PBEsol gives NbW2Mo2 [Fmm2] ((001) biaxial strain, ε = -0.75%) a calculated band-gap energy of 0.00 eV.

PBE+D3(BJ) predicts that SnTiSe4 [P-3m1] has a density of electronic states g(E) within roughly 0.4 eV on either side of the Fermi level of 0.270 states/eV per atom.

PET-OMat-S (machine-learned potential) gives CuCd2ZnO4 [P3m1] a C44 of 14.71 GPa, a Poisson's ratio νH in the Hill approximation of 0.408, a vL (polycrystal) of 4.591 km/s, an aggregate shear-wave velocity VS of 1.809 km/s and a Debye characteristic temperature from elastic data of 250.7 K.

PBEsol gives PtCoNiSi6 [I4mm] (at 6 gigapascals) an atomic volume of 13.3 Å3/atom.

vdW-DF-cx predicts that LaNbO3 [Pm-3m] has a density of electronic states g(E) within roughly 0.2 eV on either side of the Fermi level of 0.498 states/eV per atom, a Hill shear modulus of 34.20 GPa, a VRH-averaged elastic modulus E of 97.06 GPa, a C11 of 367.9 GPa, a C12 of 115.0 GPa and a C44 of 8.11 GPa.

PBE gives ScGaAl2O6 [P-3m1] an atomic volume of 10.3 Å3/atom.

LDA gives TlInAsBr [Fmmm] an atomic volume of 27.0 Å3/atom.

r2SCAN gives CuAu-ordered Ga2SbAs [P-4m2] a calculated band-gap energy of 0.31 eV. As measured, GaAs0.5Sb0.5 (alloy, F-43m) has a band gap of 0.81 eV.

r2SCAN+rVV10 predicts that tiemannite (mercury selenide) has an atomic volume of 29.2 Å3/atom. In experiments on HgSe (F-43m), the volume is 28.07 Å³/atom (diffraction).

SevenNet-0 (machine-learned potential) predicts that Sr2TiRuO6 [P4/mmm] has an atomic volume of 12.4 Å3/atom.

PBE gives Nb2AsP [Pc] a minimum first-shell coordination distance d_min of P of 2.559 Å and a d_max from P to its first coordination shell of 2.609 Å.

PBE predicts that tin [Cmmm] (remark: doubtful) has a density of electronic states g(E) within roughly 0.2 eV on either side of the Fermi level of 0.595 states/eV per atom.

r2SCAN+rVV10 predicts that manganese phosphorus trisulfide [C2/m] (+0.75% strain applied along the [010] axis) has an atomic volume of 20.4 Å3/atom.

rigid-ion Morse (force field) gives Mg3ZnGe2O8 [R-3m] a Hill shear modulus of 86.42 GPa, a VRH-averaged elastic modulus E of 222.3 GPa, a C11 of 298.4 GPa, a C12 of 117.9 GPa, a C13 of 102.4 GPa and a C33 of 316.7 GPa.

LAK predicts that 6H-silicon carbide (P63mc starting geometry) (remark: doubtful: it includes the strain energy of another functional's geometry) has a ΔE relative to Pmma of -922.2 meV per atom.

MS2 predicts that ZrTi2N3 [Immm] (remark: doubtful: it includes the strain energy of another functional's geometry) has a formation energy per atom of -1.79 eV atom⁻¹.